Computed values

ordered Sr₀.₅Ca₀.₅PbSe₂ [Imma]
functional: PBEsol
remark: doubtful
harmonic average of the effective mass of holes over crystal directions: 0.574 mₑ

La₃SnN₂ [I4/mmm], under 2 GPa pressure
functional: HSE12s
calculated band gap: 0.00 eV

LuCr2Ga2 [I4/mmm]
functional: PBEsol
net magnetic moment μ: 0.00 Bohr magnetons per atom

Pb₄Sb₆S₁₃ [P1]
functional: HISS+SOC
calculated lowest direct bandgap: 1.758 eV

HfZr2Rh3 [Immm], -0.5% biaxial strain in the (001) plane
functional: r2SCAN
N(E) within ~0.2 eV of EF: 0.403 states/eV per atom
strain energy: 0.874 meV/atom
mean biaxial stress (tension positive): -1.487 GPa

BaTi₂InO₆ [Cm]
functional: r2SCAN
net magnetic moment μ: 0.10 Bohr magnetons per atom

Ti₂Mo₂CN [Imm2]
functional: SCAN
N(E) within ~0.2 eV of EF: 0.746 states/eV per atom

Ba₃Al₂Ge₂ [Immm]
functional: r2SCAN
lowest optical phonon frequency at Γ (imaginary shown as negative): 51.53 cm-1

PdS₂ (palladium disulfide) [Pnnm], (100) in-plane biaxial strain of +2.4%
functional: HSE06
N(E) within ~0.2 eV of EF: 0.387 states/eV per atom

Ir₃Co₂ [I4/mmm]
functional: PET-OMat-S (machine-learned potential)
cell volume per atom: 13.1 Å³ per atom

C28H26N4S4 [P-1], at 4.5 GPa
functional: LDA
cell volume per atom: 7.9 Å³ per atom
measured: C28H26N4S4 (P-1) at ambient pressure: volume = 10.55 Å³/atom (133 K, diffraction)

TiMnAu6 [C2/m]
functional: BEEF-vdW
net magnetic moment μ: 0.57 Bohr magnetons per atom